First-principles data

DFT-r2SCAN run on CsO (Cmce), +2.25% uniaxial strain along [010] finished: length of lattice vector a = 7.535 angstrom, b lattice parameter = 7.880 angstrom, cell parameter along the c axis = 7.147 angstrom, volumetric mass density = 4.662 g/cm³, mean nearest-neighbour distance = 2.230 angstrom, mean transverse strain ε_trans = -0.603 % [measured: unstrained CsO (Immm): density = 4.74 g/cm³ (powder, X-ray density)]
DFT-PBEsol run on MgRh2NiC (P4/mmm, no. 123) finished: lowest zone-centre optic mode frequency (negative when imaginary) = 115.2 1/cm
HSE12 run on InN (P63/mmc) finished: atomic volume = 12.7 Å^3/atom [measured: InN (P63mc): volume = 15.39 Å³/atom (diffraction)]
DFT-PBEsol run on V4CrFe3 (C2, no. 5) finished: ΔH_f = -0.13 eV/atom
r2SCANh run on In3Al2P3As2 (Imm2), +2% biaxial strain in the (001) plane, other dimensions held finished: calculated E_g^dir = 1.567 eV
MACE-MPA-0 (machine-learned potential) run on dhcp Pd, +1.6% uniaxial strain along [11-20] (remark: without LO-TO splitting) finished: highest phonon wavenumber at q = 0 (without LO–TO splitting) = 199 1/cm
BLYP run on ordered Cd0.25Zn0.75Se (R3m, no. 160) finished: lowest zone-centre optic mode frequency (negative when imaginary) = 29.96 1/cm
DFT-HSE06 run on Ag2CuSbTe4 (I-42m) finished: calculated band gap = 0.00 eV
evGW0@PBEsol run on KLi2F3 (Immm, no. 71) finished: calculated band gap = 11.74 eV
SevenNet-l3i5 (machine-learned potential) run on HgZn3SeTe3 (R3m) finished: elastic constant C44 = 14.84 GPa, Hill-averaged Poisson ratio = 0.327, polycrystalline longitudinal sound velocity = 3.261 km s⁻¹, polycrystalline shear wave velocity = 1.653 km s⁻¹, θ_D^el = 177.9 K
HSE12 run on GaAl3N3P (Cm, no. 8) finished: calculated band gap = 0.92 eV
DFT-HSE06 run on PdNiGe (P4/nmm, no. 129), +0.5% uniaxial strain along [110] (remark: without LO-TO splitting) finished: highest phonon wavenumber at q = 0 (without LO–TO splitting) = 298 1/cm
DFT (LDA) run on V5Pt (Cmmm, no. 65) finished: electronic DOS in a window of about ±0.2 eV centered on the Fermi energy = 0.880 states/eV per atom
DFT-r2SCAN run on BaSrBi2O2Se3 (Cm, no. 8) finished: ΔH_f = -1.69 eV/atom
SG4 run on Ir2Pt (Immm, no. 71) finished: atomic volume = 14.3 Å^3/atom
PET-MAD-S 1.6 (machine-learned potential) run on Zr4N3 (I4/mmm, no. 139) finished: lowest zone-centre optic mode frequency (negative when imaginary) = 182.3 1/cm
PET-OMat-S (machine-learned potential) run on BaCdCu2P2 (P-3m1, no. 164), on the lattice of BaMgCu2P2 finished: lowest zone-centre optic mode frequency (negative when imaginary) = 79.26 1/cm
DFT-PBEsol run on TaWMo2 (C2/m, no. 12) (remark: without LO-TO splitting) finished: highest phonon wavenumber at q = 0 (without LO–TO splitting) = 254 1/cm
DFT-HSE06 run on Li4Mg2ZnCdAs4 (I-42m) finished: calculated band gap = 1.70 eV
DFT-r2SCAN run on HfAl3 (Pm-3m), at 12 GPa finished: lowest zone-centre optic mode frequency (negative when imaginary) = 236.0 1/cm
DFT-HSE06 run on MgPb3Sn2Se6 (P3m1, no. 156) finished: calculated band gap = 0.31 eV
PET-OMAD-S (machine-learned potential) run on Nb4V2CN5 (P3m1, no. 156) finished: lowest zone-centre optic mode frequency (negative when imaginary) = 81.92 1/cm
GW (G0W0@r2SCAN) run on CuNbO3 (C2/m, no. 12), +2% biaxial strain in the (001) plane finished: calculated E_g^dir = 2.328 eV [measured: unstrained CuNbO3 (C2/m): smallest direct gap = 2.09 eV (powder, diffuse reflectance)]
DFT-PBEsol run on AgLaCu (P4/nmm, no. 129) finished: ab-plane ρ × λ = 9.385 10⁻¹⁶ Ω m², Hill-averaged Poisson ratio = 0.357, polycrystalline longitudinal sound velocity = 3.207 km s⁻¹, polycrystalline shear wave velocity = 1.510 km s⁻¹, θ_D^el = 181.8 K
EAM (force field) run on W2TiCuAl8 (P312, no. 149) (remark: doubtful: it relaxed to a cell whose proportions differ from the given one's by over 8%) finished: lowest zone-centre optic mode frequency (negative when imaginary) = 44.23 1/cm
DFT (LDA) run on BiAlO2S (P4mm, no. 99) finished: atomic volume = 15.0 Å^3/atom
DFT-PBEsol run on ordered Sc0.5Al0.5N (P4/mmm, no. 123) (remark: without LO-TO splitting) finished: highest phonon wavenumber at q = 0 (without LO–TO splitting) = 630 1/cm
SevenNet-l3i5 (machine-learned potential) run on RbNbSe3 (Cmc21, no. 36), +2% biaxial strain in the (001) plane finished: atomic volume = 31.3 Å^3/atom
DFT-PBEsol run on BaCaGe4Se10 (P1) (remark: doubtful) finished: directional harmonic mean hole mass ⟨1/m_h*⟩⁻¹ = 0.479 m₀
HSEsol run on MgHfPd (P4/nmm, no. 129) finished: atomic volume = 18.1 Å^3/atom
RPA@r2SCAN run on ZnRhCuSi (F-43m, no. 216) finished: ΔH_f = -0.12 eV/atom
optB88-vdW run on ordered In0.25Ga0.5Al0.25 (Pmmm, no. 47) finished: electronic DOS in a window of about ±0.2 eV centered on the Fermi energy = 0.409 states/eV per atom, average electron speed at the Fermi level = 10.20 10⁵ m/s